Calculated properties

| Crystal | Symmetry | System | Method | Result | measured |
|---|---|---|---|---|---|
| NaV3O6 | P21/c | - | HSE06 | calculated band gap 0.89 eV | - |
| V3(PO4)2 | P4332 | - | r²SCAN+U | density 4.21 g/cm³; energy above competing phases 32 meV/atom | - |
| AgBS2 | I-42d | - | AFQMC on cohesion (against r²SCAN) | correction by AFQMC to the cohesive energy 0.02 eV per atom | - |
| Mg5SiP2 | P63/mmc | - | r²SCAN+rVV10 | calculated least direct gap 0.95 eV | - |
| BaTi2PdAs4 | Pbcm | - | r²SCAN | density 6.32 g/cm³; energy above competing phases 67 meV/atom; cohesive energy 4.30 eV/atom; states at Fermi level 0.39 per eV per atom | - |
| LiBiO2 (lithium bismuth oxide) | Fdd2 | - | optB86b-vdW | calculated band gap 1.06 eV | - |
| Zn2Ru4Mn2Mo2TiSb | I4/mmm | double counting: fixed, bands: pbesol, kelvin: 600 | PBEsol+DMFT at 600 K with no U on the anions and a fixed double counting, paramagnetic | paramagnet's gap by DMFT 0.0 eV; mass enhancement by DMFT 1.64; electronic heat capacity coefficient γ by DMFT, per formula unit 18.6 mJ/(mol K²); paramagnet's largest lasting local moment along one axis by DMFT 0.74 μB; largest instantaneous local moment along one axis by DMFT 2.22 μB | - |
| MgZn2Se3 | Cc | - | r²SCAN | bulk modulus 59 GPa | - |
| Mg2Co6C (magnesium cobalt carbide) | Fm-3m | - | PBEsol | net moment 0.64 μB per atom | - |
| Mg4InPSe4 | P3m1 | - | r²SCAN+rVV10 | density 4.33 g/cm³; energy above competing phases 78 meV/atom; cohesive energy 3.60 eV/atom | - |
| TiMnSi (titanium manganese silicide) | Pnma | - | r²SCAN | largest atomic moment 2.90 μB; magnetisation 0.00 T; size of the spin polarisation at Fermi level 0.00 %; lead of parallel spins over the best other order -81 meV per magnetic atom | - |
| NiCr2O4 (nickel chromium oxide) | I41/amd | - | r²SCAN+U | bulk modulus 192 GPa | bulk modulus = 183 GPa (powder, 300 K, synchrotron XRD in helium-loaded diamond-anvil cell) |
| YCr | Pbcm | - | r²SCAN | largest atomic moment 3.23 μB; magnetisation 0.16 T; size of the spin polarisation at Fermi level 5 % | - |
| intermetallic CrFeAl | P4/nmm | - | r²SCAN | calculated band gap 0.00 eV | - |
| intermetallic Sr3ThFe4Sn12 | Pm-3n | double counting: fixed, bands: pbesol, kelvin: 600 | PBEsol+DMFT at 600 K with a fixed double counting | magnetic ions' share of the states at the poorer edge of the gap by DMFT, taken as 0 if there is no gap or a wide band sets it 0.00 % | - |
| Zn2Nb2Se5 (zinc niobium selenide) | P1 | - | r²SCAN+rVV10 | volume 21.8 Å³ per atom | - |
| BiPtTiO6 | C2 | - | HSE06+D3 | net moment 0.00 μB per atom | - |
| LaCoC (lanthanum cobalt carbide) | P42/mmc | (1 0 0) surface, no spin | PBEsol | work function 1.92 eV | - |
| intermetallic InAlSn | P4/nmm | - | r²SCAN | volume 25.6 Å³ per atom | - |
| CuCd3Os4O14 | C2 | - | r²SCAN+U | largest atomic moment 1.11 μB; magnetisation 0.00 T | - |
| ZrW2O7 | P21 | - | r²SCAN+rVV10 | volume 11.9 Å³ per atom | - |
| Mn2HfCN4 | P2/c | - | r²SCAN | shear modulus 52 GPa; Young's modulus 140 GPa | - |
| Fe2CuGe (iron copper germanide) | P4/mmm | - | r²SCAN | energy of formation -0.03 eV per atom | - |
| Cu7MnFe10O24 (copper manganese iron oxide) | C2/m | - | r²SCAN | energy of formation -1.37 eV per atom | - |